Calculated properties

Al3GaYN5 (#44), +1% (100) biaxial strain by r²SCAN -> volume 12 Å³/atom
Rh2MoMg (#123) by TM -> volume 15 Å³/atom
Mn2CuAs2O8 (#2), constrained to the CuZn2As2O8 lattice by LDA+U (remark: doubtful) -> magnetic moment 0.7 μB/atom
Hf2ZrSSe5 (Cm) by HSE06+D3 -> highest zone-centre vibration of the computed cell 299.0 cm⁻¹, energy of mixing from Zr3SSe5 and Hf3SSe5 in the P31m structure 0.713 meV/atom
zinc-blende ZnSe (F-43m), at 2 GPa by r2SCAN+D3(BJ) (remark: without LO-TO splitting) -> highest zone-center phonon 220 cm-1 [measured: ZnSe (zinc blende, F-43m) at ambient pressure: highest zone-centre phonon 205 cm⁻¹ (powder, 300 K, Raman scattering)]
ScRbTe2 (#166), under uniaxial strain of -0.5% in the [1-100] direction by HSE06 -> computed band gap 1.6 eV
CuAgP (F-43m) by PET-MAD-S 1.6 (machine-learned potential) -> highest zone-centre vibration of the computed cell 302.6 cm⁻¹, energy of mixing from Cu2P and Ag2P in the Fm-3m structure 89.45 meV/atom
niobium indium carbide (#160) by r²SCAN -> volume 16 Å³/atom
WSSe (#160), +0.5% (0001) biaxial strain by BEEF-vdW -> energy relative to the unstrained cell 0.682 meV/atom, mean in-plane stress, positive in tension 1.120 GPa
YScV2O8 (I-4) by GGA-PBEsol -> formation energy -3.0 eV/atom
Bi4Sb2Se3 (#164) by DSH -> computed band gap 0.6 eV
Al2BAs3 (P3m1), +1% biaxial strain in the (0001) plane by GGA-PBEsol -> energy relative to the unstrained cell 1.993 meV/atom, mean in-plane stress, positive in tension 1.623 GPa
CuNiTiSi2 (#119) by HISS -> density of states within about 0.2 eV of the Fermi level 0.268 states/eV per atom
Cu2Pt2AsPS4 (#8), under 12 GPa pressure by LDA -> computed band gap 0.0 eV
La2FeAlO6 (I4/m), +3% biaxial strain in the (001) plane by HSE06 (remark: not the ground state; doubtful: two programs disagree under PBEsol) -> largest spin moment on one atom 4.125 μB, energy relative to the unstrained cell 18.89 meV/atom
Pt2Ta (#71), +3.6% shear deformation between [100] and [010] by LDA -> density of states within about 0.2 eV of the Fermi level 0.499 states/eV per atom, mean Fermi velocity 6.360 10⁵ m/s, energy relative to the unstrained cell 10.54 meV/atom, shear stress 6.097 GPa
1T-hafnium diselenide, under uniaxial strain of +0.8% in the [1-100] direction by HSE06+D3 -> volume 26 Å³/atom
MnP-type zirconium monotelluride by HSE06 -> formation energy -1.0 eV/atom
LuSc2Sn3O6 (C2/m) by optPBE-vdW -> formation energy -2.6 eV/atom
TiMoRh3Co3 (P-4m2) by GGA-PBEsol (remark: without LO-TO splitting) -> highest zone-center phonon 273 cm-1
MgBaAsH (#129) by DD-RSH-CAM -> computed smallest direct gap 2.389 eV
ZrHf3B4 (#8) by r²SCAN -> density 10.64 g/cm³, mean distance to the nearest neighbour 2.213 Å, lattice constant a 7.040 Å, lattice constant b 6.464 Å, lattice constant c 4.922 Å, β of the conventional cell 110.9 °
Mg2Hg2SSe3 (P3m1) by PBE0 -> computed band gap 1.7 eV
PdLiCsF6 (#149) by GGA-PBEsol (remark: without LO-TO splitting) -> highest zone-center phonon 596 cm-1